Computed values

[MACE-MPA-0 (machine-learned potential)] CaZn3O4 in Pm (remark: without LO-TO splitting): highest optical phonon frequency at Γ = 516 cm⁻¹
[SevenNet-l3i5+D3(BJ) (machine-learned potential)] CuAgCl2 in P3m1, #156 (remark: without LO-TO splitting): highest optical phonon frequency at Γ = 268 cm⁻¹
[DFT-PBEsol] PdPt2 in P-3m1, on the lattice of PdNi2 (remark: without LO-TO splitting): highest optical phonon frequency at Γ = 339 cm⁻¹
[DFT-PBE] Al2NP in P3m1, #156, -0.75% (10-10) biaxial strain (remark: without LO-TO splitting): highest optical phonon frequency at Γ = 640 cm⁻¹
[PET-OMat-S (machine-learned potential)] Pt8Ni5Fe3 in Amm2, #38 (remark: without LO-TO splitting): highest optical phonon frequency at Γ = 274 cm⁻¹
[SevenNet-0 (machine-learned potential)] CsLiAu2Cl6 in I-4m2 (remark: without LO-TO splitting): highest optical phonon frequency at Γ = 332 cm⁻¹
[CHGNet 0.3.0 (machine-learned potential)] 2H-silicon carbide in P63mc, #186, +0.75% (0001) biaxial strain (remark: without LO-TO splitting): highest optical phonon frequency at Γ = 697 cm⁻¹ [expt.: unstrained SiC (3C (zinc blende), F-43m): highest zone-centre phonon = 797.5 cm⁻¹ (292 K, FTIR reflectance)]
[DFT-PBEsol] B3 aluminum arsenide, +0.5% (001) biaxial strain (remark: without LO-TO splitting): highest optical phonon frequency at Γ = 351 cm⁻¹ [expt.: unstrained AlAs (zinc blende, F-43m): highest zone-centre phonon = 363 cm⁻¹ (Raman)]
[SevenNet-0 (machine-learned potential)] scandium aluminate in R3c, #161 (remark: without LO-TO splitting): highest optical phonon frequency at Γ = 693 cm⁻¹
[DFT-r2SCAN] ordered In0.5Al0.5N in P4/mmm, #123 (remark: without LO-TO splitting): highest optical phonon frequency at Γ = 655 cm⁻¹
[DFT-PBEsol] zinc silicon nitride in P3m1, #156, +1.5% (0001) biaxial strain (remark: without LO-TO splitting): highest optical phonon frequency at Γ = 984 cm⁻¹
[PET-OMat-S+D3(BJ) (machine-learned potential)] ordered Hf0.5Zr0.5Se2 in C2/m, #12, [010]–[001] shear strain: +4.5% (remark: without LO-TO splitting): highest optical phonon frequency at Γ = 245 cm⁻¹
[DFT-PBEsol] NbTe2, sheet (remark: without LO-TO splitting): highest optical phonon frequency at Γ = 256 cm⁻¹
[revPBE] In2YN3 in P-3m1, #164 (remark: without LO-TO splitting): highest optical phonon frequency at Γ = 536 cm⁻¹
[SevenNet-l3i5 (machine-learned potential)] ordered K0.5Li0.5TaO3 in R3, #146 (remark: without LO-TO splitting): highest optical phonon frequency at Γ = 921 cm⁻¹
[DFT-PBE] ordered W0.5Mo0.5Te2, 2D sheet (remark: without LO-TO splitting): highest optical phonon frequency at Γ = 273 cm⁻¹
[DFT-PBEsol] NiSi in F-43m, at 12 GPa (remark: without LO-TO splitting): highest optical phonon frequency at Γ = 436 cm⁻¹ [expt.: NiSi (Pnma): highest zone-centre phonon = 398 cm⁻¹ (film, Raman scattering at room temperature)]
[MACE-MPA-0 (machine-learned potential)] TaHfSr2O6 in P4/mmm, #123 (remark: without LO-TO splitting): highest optical phonon frequency at Γ = 681 cm⁻¹
[DFT (LDA)] Cr2Se3 in R-3, on the lattice of Cr2S3 (remark: without LO-TO splitting): highest optical phonon frequency at Γ = 331 cm⁻¹
[vdW-DF2] BaFCl in P4/nmm, #129, using the PbFCl cell parameters (remark: without LO-TO splitting): highest optical phonon frequency at Γ = 315 cm⁻¹
[DFT (LDA)] CuTi in P4/nmm, #129 (remark: without LO-TO splitting): highest optical phonon frequency at Γ = 316 cm⁻¹
[MACE-MPA-0 (machine-learned potential)] PbTiNi4O8 in F-43m, #216, using the Ni4TiGeO8 cell parameters (remark: without LO-TO splitting): highest optical phonon frequency at Γ = 744 cm⁻¹
[PET-OMat-S (machine-learned potential)] TaMnBa2O6 in P4/mmm, #123 (remark: without LO-TO splitting): highest optical phonon frequency at Γ = 669 cm⁻¹
[DFT-PBE] SrRuO3 in I4/mcm (remark: without LO-TO splitting): highest optical phonon frequency at Γ = 624 cm⁻¹
[DFT-PBEsol] Y2O2Se in P-3m1 (remark: without LO-TO splitting): highest optical phonon frequency at Γ = 455 cm⁻¹
[r²SCAN+rVV10] copper(I) bromide-IV (remark: without LO-TO splitting): highest optical phonon frequency at Γ = 171 cm⁻¹ [expt.: CuBr (F-43m): highest zone-centre phonon = 138 cm⁻¹ (single crystal, 80 K, Raman)]
[DFT-PBE] ordered Ta0.25Nb0.75As0.5P0.5 in Cm, #8, uniaxial [010] strain of -2.4%, laterally clamped (remark: without LO-TO splitting): highest optical phonon frequency at Γ = 395 cm⁻¹
[PET-MAD-S 1.6 (machine-learned potential)] ordered Ta0.5Nb0.5P in P-6, #174 (remark: without LO-TO splitting): highest optical phonon frequency at Γ = 401 cm⁻¹
[SevenNet-l3i5 (machine-learned potential)] Pt2PdSi3 in P4mm, #99 (remark: without LO-TO splitting): highest optical phonon frequency at Γ = 367 cm⁻¹
[DFT-PBEsol] ordered In0.5Ga0.5P0.5Sb0.5 in Pmm2, #25, +1% (001) biaxial strain (remark: without LO-TO splitting): highest optical phonon frequency at Γ = 296 cm⁻¹
[DFT (LDA)] greenockite (cadmium sulfide), -1.6% (0001) biaxial strain (remark: without LO-TO splitting): highest optical phonon frequency at Γ = 309 cm⁻¹ [expt.: CdS (F-43m): highest zone-centre phonon = 246 cm⁻¹ (film, 4.1 nm, 100 K, in situ resonant Raman)]
[DFT-PBE] rock-salt titanium carbide, P = 5 GPa (remark: without LO-TO splitting): highest optical phonon frequency at Γ = 533 cm⁻¹